Q: What does HSE give for an Y atom occupying a Ta lattice site (Y<sub>Ta</sub>) (site 1 of 2) in β-bismuth tantalate (1 of 4 replaced)?
A: The calculated widest gap near the Fermi level is 2.207 eV and the calculated gap between filled and empty levels is 1.965 eV.
Measurements on undoped BiTaO4 (P-1) find a band gap of 2.77 eV (powder, UV-visible diffuse reflectance).

Q: What does MS-B86bl give for a neutral Cr antisite on the Co site (Cr<sub>Co</sub>) in Mg<sub>2</sub>CrCo<sub>3</sub>S<sub>8</sub> (R-3m) (28 atoms/cell) (remark: not the ground state)?
A: The net spin moment of the cell is 9 μB and the largest spin moment on one atom is 2.934 μB.

Task: estimate the LDA result for AgBS2 (C2/c).
Answer: calculated band gap 1.4 eV

Q: What does HSE give for the (001) face of Ta<sub>2</sub>Ti<sub>3</sub>C<sub>5</sub> (Immm) (d<sub>slab</sub> = 7.7 Å) (remark: doubtful: it includes the strain energy of another functional's geometry)?
A: The surface energy is 3.7 J/m².